DFT results

* orthorhombic LiGaO2 (Cmmm): SevenNet-l3i5 (machine-learned potential) lowest zone-center optical phonon frequency (negative if imaginary) 74.28 cm⁻¹
* orthorhombic Eu3WC7 (Cmcm): PBE+U total magnetic moment per atom 1.97 Bohr magnetons per atom
* cubic Mg4TeSe3 (P-43m): PET-OMAD-S (machine-learned potential) formation energy per atom -1.10 eV per atom
* cubic GeSn5N8 (F-43m): PBE average electron effective mass 0.09 mₑ
* trigonal Se, ε_[11-20] = -1.5%, uniaxial: rSCAN calculated bandgap 0.59 eV; vs lab value: unstrained Se (hexagonal, P3121): band gap 1.74 eV (300 K)
* rhombohedral InGaZnO4 (R3m), +1.5% (0001) biaxial strain: HSE03 calculated bandgap 2.54 eV; vs lab value: unstrained InGaZnO4 (R-3m): band gap 3.27 eV (powder, optical gap)
* hexagonal NbRuN2Br2 (P-6m2): PET-OMat-S (machine-learned potential) (remark: doubtful: it relaxed to a cell whose proportions differ from the given one's by over 8%) elastic stiffness c44 4.33 GPa
* W2MoO9 (Cmmm), -2.25% biaxial strain in the (001) plane: PBEsol calculated bandgap 0.25 eV